## Ag₃IS₃Te (#160)
r2SCAN with spin–orbit coupling results
r2SCAN gap with the coupling: 1.24 eV

## HgI₂Pb₂S₂ (#12)
r2SCAN with spin–orbit coupling results
r2SCAN gap with the coupling: 2.06 eV

## Na6CaBr8 (Fm-3m)
r2SCAN with spin–orbit coupling results
r2SCAN gap with the coupling: 5.03 eV

## La₂Se₄Zn (#227)
r2SCAN with spin–orbit coupling results
r2SCAN gap with the coupling: 0.56 eV
lab value: La2Se4Zn (phase not stated): band gap = 1.86 eV

## Li₃N₄NbSr₂ (#58)
r2SCAN with spin–orbit coupling results
r2SCAN gap with the coupling: 2.54 eV

## As₃Cs₂ (#69)
r2SCAN with spin–orbit coupling results
r2SCAN gap with the coupling: 0.70 eV

## Zn2Ge2AsP3 (C2)
r2SCAN with spin–orbit coupling results
r2SCAN gap with the coupling: 1.32 eV

## Cu₂MgSe₃SiTe (#8)
r2SCAN with spin–orbit coupling results
r2SCAN gap with the coupling: 1.08 eV

## HfLa₂N₂Te₂ (#139)
r2SCAN with spin–orbit coupling results
r2SCAN gap with the coupling: 0.71 eV

## N₃ReYb (#15)
r2SCAN with spin–orbit coupling results
r2SCAN gap with the coupling: 0.00 eV

## Cs₂HgO₄Pb (#5)
r2SCAN with spin–orbit coupling results
r2SCAN gap with the coupling: 1.68 eV

## Al4SiC4 (P63mc)
r2SCAN with spin–orbit coupling results
r2SCAN gap with the coupling: 1.47 eV
lab value: band gap = 2.5 eV (hexagonal wurtzite-type Al4SiC4, phase modulated spectroscopic ellipsometry)

## CaGe(PO4)2 (C2/m)
r2SCAN with spin–orbit coupling results
r2SCAN gap with the coupling: 5.08 eV

## SSe₇Y₄ (#1)
r2SCAN with spin–orbit coupling results
r2SCAN gap with the coupling: 0.16 eV

## Ba₂InSbTe₅ (#36)
r2SCAN with spin–orbit coupling results
r2SCAN gap with the coupling: 0.85 eV

## C₂₃H₃₂N₄ (#1)
r2SCAN with spin–orbit coupling results
r2SCAN gap with the coupling: 2.45 eV

## CO₃Yb (#59)
r2SCAN with spin–orbit coupling results
r2SCAN gap with the coupling: 0.57 eV

## BaSrHgSb2 (Cmc21)
r2SCAN with spin–orbit coupling results
r2SCAN gap with the coupling: 0.25 eV

## CuFrS₃Zr (#63)
r2SCAN with spin–orbit coupling results
r2SCAN gap with the coupling: 0.87 eV

## Cs2Li2CeS4 (C2/m)
r2SCAN with spin–orbit coupling results
r2SCAN gap with the coupling: 1.07 eV

## Al₂O₇Rb₂Sb₂ (#164)
r2SCAN with spin–orbit coupling results
r2SCAN gap with the coupling: 3.96 eV

## AsCsH (#12)
r2SCAN with spin–orbit coupling results
r2SCAN gap with the coupling: 0.87 eV

## AcInLaN₃ (#11)
r2SCAN with spin–orbit coupling results
r2SCAN gap with the coupling: 1.25 eV

## MgO₈Zn₇ (#156)
r2SCAN with spin–orbit coupling results
r2SCAN gap with the coupling: 1.52 eV